First-principles data

When SiSn in P3m1 is calculated with r2SCAN, the volume per atom is 27.2 Å³ per atom.

When BaPbF4 in P4/nmm, tetragonal is calculated with r²SCAN+D3(BJ), the volume per atom is 17.1 Å³ per atom.

When MgNbSc2 in Pmm2 (at 8 GPa) is calculated with PBEsol, the volume per atom is 19.0 Å³ per atom.

When Ga2AlBN4 in P3m1, trigonal (at 8 gigapascals) is calculated with PET-OMAD-S (machine-learned potential), the volume per atom is 9.5 Å³ per atom.

When iron palladium in R-3m, rhombohedral is calculated with EAM (force field), the volume per atom is 13.3 Å³ per atom.

Experiment gives Au (Fm-3m) a volume of 16.96 Å³/atom (diffraction). We ran PBEsol on Au in Im-3m and found that its volume per atom is 17.0 Å³ per atom.

We ran PBE on InGa4As5 in R3m, rhombohedral and found that its volume per atom is 24.9 Å³ per atom.

Experimentally, IrO2 (P42/mnm) has a volume of 10.68 Å³/atom (diffraction). We ran PET-MAD-S 1.6 (machine-learned potential) on anatase IrO2 in I41/amd and found that its volume per atom is 12.1 Å³ per atom.

Experimentally, unstrained NbCo2 (Fd-3m) has a volume of 12.95 Å³/atom (diffraction). When NbCo2 in Fd-3m, cubic (-1% isotropic strain within the (111) plane) is calculated with PET-OMat-S (machine-learned potential), the volume per atom is 12.5 Å³ per atom.

When Ru3PtNi3Ge4 in P3m1 is calculated with MACE-MPA-0 (machine-learned potential), the volume per atom is 14.2 Å³ per atom.

We ran PBEsol on Cu2ZnSnO4 in P-3m1 (+0.75% biaxial strain in the (0001) plane) and found that its volume per atom is 13.2 Å³ per atom.

We ran r2SCAN on Ca3ZnO4 in Imm2, orthorhombic and found that its volume per atom is 15.2 Å³ per atom.

We ran PBEsol on MgB2ZrO6 in R-3, rhombohedral and found that its volume per atom is 9.9 Å³ per atom.

We ran GFN1-xTB (tight binding) on Ga2AlPAs2 in Imm2, orthorhombic (-1% isotropic strain within the (001) plane) and found that its volume per atom is 22.5 Å³ per atom.

When Mg2Si (Fm-3m) is measured, the volume is 21.22 Å³/atom (diffraction). When beta-magnesium silicide is calculated with PBE, the volume per atom is 21.5 Å³ per atom.

We ran PBEsol on In4C2TeSe in R3m, rhombohedral and found that its volume per atom is 23.2 Å³ per atom.